Simulation summary

## Cs2SnBr2I4 (Imm2, #44), +0.8% uniaxial strain parallel to [001]
DFT-PBE results
cell parameter a: 8.412 Å
cell parameter along the b axis: 11.75 Å
c lattice constant: 8.409 Å
crystal density: 4.202 g cm⁻³
mean NN distance: 3.104 Å
minimum distance from Cs to its nearest neighbors: 4.152 Å

## As2O3, sheet
DFT-PBEsol results
cell parameter a: 4.574 Å
cell parameter along the b axis: 16.31 Å
mean NN distance: 1.804 Å
thickness between the outermost atoms: 2.174 Å

## ordered W0.875Mo0.125 (P-4m2, #115), -0.8% uniaxial strain parallel to [001]
DFT-PBE results
cell parameter a: 5.093 Å
c lattice constant: 5.024 Å
crystal density: 17.62 g cm⁻³
mean NN distance: 2.604 Å
minimum distance from W to its nearest neighbors: 2.512 Å
distance from W to its farthest first-shell neighbor: 3.114 Å

## ordered Sn0.75Ge0.25Te (R3m, #160), -3.6% uniaxial strain parallel to [11-20]
DFT-PBEsol results
cell parameter a: 8.764 Å
c lattice constant: 11.07 Å
crystal density: 6.506 g cm⁻³
mean NN distance: 2.934 Å
minimum distance from Ge to its nearest neighbors: 2.838 Å
distance from Ge to its farthest first-shell neighbor: 2.876 Å

## RbYOTe (Pmm2, #25), (001)-plane biaxial strain: -2.25%
DFT-PBEsol results
cell parameter a: 3.793 Å
cell parameter along the b axis: 5.214 Å
c lattice constant: 6.520 Å
crystal density: 4.095 g cm⁻³
mean NN distance: 2.519 Å
minimum distance from Y to its nearest neighbors: 2.127 Å

## Ag4FeF7 (F-43m, #216)
PBE+U results
cell parameter a: 9.671 Å

## ordered Si2.5Ge0.5C2 (Imm2, #44), (001)-plane biaxial strain: -0.75%
DFT-r2SCAN results
cell parameter a: 3.135 Å
cell parameter along the b axis: 16.30 Å
c lattice constant: 4.618 Å
crystal density: 3.674 g cm⁻³
mean NN distance: 1.937 Å
minimum distance from Ge to its nearest neighbors: 2.270 Å

## MgY2SnS6 (P-6m2)
DFT-PBE results
cell parameter a: 4.407 Å
c lattice constant: 14.64 Å
crystal density: 3.461 g cm⁻³
mean NN distance: 2.542 Å

## Hf2ZrTiO8 (Pmm2), at 4.5 GPa
DFT-r2SCAN results
cell parameter a: 3.509 Å
cell parameter along the b axis: 7.028 Å
c lattice constant: 5.138 Å
crystal density: 8.178 g cm⁻³
mean NN distance: 1.990 Å
minimum distance from Ti to its nearest neighbors: 1.923 Å

## AgPd6AuSn4 (C2/m, #12), (001)-plane biaxial strain: -2%
DFT-PBEsol results
cell parameter a: 13.51 Å
cell parameter along the b axis: 4.459 Å
c lattice constant: 8.008 Å
crystal density: 11.69 g cm⁻³
mean NN distance: 2.704 Å
minimum distance from Ag to its nearest neighbors: 2.812 Å

## ordered W0.5Mo0.5Ge0.5Si1.5 (Cm, #8)
DFT-PBEsol results
cell parameter a: 8.536 Å
cell parameter along the b axis: 3.226 Å
c lattice constant: 6.454 Å
crystal density: 8.811 g cm⁻³
mean NN distance: 2.599 Å
conventional-cell β: 112.1 degrees

## V7NiO12F4 (Cm)
PBE+U results
cell parameter a: 8.946 Å
cell parameter along the b axis: 6.562 Å
c lattice constant: 8.944 Å
conventional-cell β: 93.10 degrees

## hcp erbium
DFT-PBEsol results
remark: not the ground state
cell parameter a: 3.523 Å
c lattice constant: 5.706 Å
crystal density: 9.060 g cm⁻³
mean NN distance: 3.503 Å
observed: a = 3.539, c = 5.601 Å (hcp, 293 K), density 9.04 g/cm³ (hexagonal, 293 K)

## NaBaTiBiO6 (F-43m), at 6 GPa
DFT-r2SCAN results
cell parameter a: 8.000 Å
crystal density: 6.658 g cm⁻³
mean NN distance: 2.129 Å
minimum distance from Na to its nearest neighbors: 2.829 Å
distance from Na to its farthest first-shell neighbor: 2.829 Å
relative volume change: -3.513 %

## Cr3P2O8 (P21/c, #14)
PBE+U results
cell parameter a: 5.052 Å
cell parameter along the b axis: 9.677 Å
c lattice constant: 8.228 Å
conventional-cell β: 126.7 degrees
observed: a = 4.964 Å (single crystal, single-crystal diffraction, on the paper's own axes)

## Y4ZrCo25 (Cmmm, #65)
DFT-PBE results
cell parameter a: 4.879 Å
cell parameter along the b axis: 42.38 Å
c lattice constant: 3.949 Å

## ordered Ge1.5Si1.5N4 (Pm, #6)
DFT-PBE results
cell parameter a: 7.871 Å
cell parameter along the b axis: 3.016 Å
c lattice constant: 7.901 Å
crystal density: 4.222 g cm⁻³
mean NN distance: 1.772 Å
conventional-cell β: 119.7 degrees

## CoAuCu (P3m1), at 2.5 GPa
DFT-PBE results
cell parameter a: 2.726 Å
c lattice constant: 12.85 Å
crystal density: 12.84 g cm⁻³
mean NN distance: 2.576 Å
minimum distance from Cu to its nearest neighbors: 2.501 Å
distance from Cu to its farthest first-shell neighbor: 2.747 Å

## Mn5C2 (C2/c, #15), (001)-plane biaxial strain: +1.5%
DFT-PBEsol results
cell parameter a: 11.61 Å
cell parameter along the b axis: 4.503 Å
c lattice constant: 4.830 Å
crystal density: 7.923 g cm⁻³
mean NN distance: 1.962 Å
minimum distance from C to its nearest neighbors: 1.953 Å
observed: Mn5C2 (C2/c): a = 11.672, b = 4.586, c = 5.097 Å (298 K, neutron powder diffraction, on the paper's own axes); unstrained Mn5C2 (C2/c): density 7.36 g/cm³ (X-ray)

## TiTaNb5Ru7 (Amm2, #38)
DFT-PBE results
cell parameter a: 3.079 Å
cell parameter along the b axis: 4.457 Å
c lattice constant: 32.33 Å
crystal density: 10.49 g cm⁻³
mean NN distance: 2.661 Å
minimum distance from Ru to its nearest neighbors: 2.565 Å

## AlB5N6 (P3m1, #156)
DFT-PBE results
cell parameter a: 2.654 Å
c lattice constant: 13.21 Å
crystal density: 3.403 g cm⁻³
mean NN distance: 1.582 Å

## Ge2BiGaTe5 (R3m)
rev-vdW-DF2 results
cell parameter a: 4.190 Å
c lattice constant: 52.28 Å
crystal density: 6.656 g cm⁻³
mean NN distance: 2.912 Å

## ordered W0.5Mo0.5O3 (P21, #4), (001)-plane biaxial strain: -1%
DFT-r2SCAN results
cell parameter a: 3.898 Å
cell parameter along the b axis: 7.519 Å
c lattice constant: 7.562 Å
crystal density: 5.630 g cm⁻³
mean NN distance: 1.778 Å
minimum distance from W to its nearest neighbors: 1.780 Å

## L10 AuAg (P4/mmm, #123)
DFT-PBE results
cell parameter a: 2.910 Å
c lattice constant: 4.210 Å
crystal density: 14.20 g cm⁻³
mean NN distance: 2.910 Å
minimum distance from Au to its nearest neighbors: 2.910 Å
distance from Au to its farthest first-shell neighbor: 2.944 Å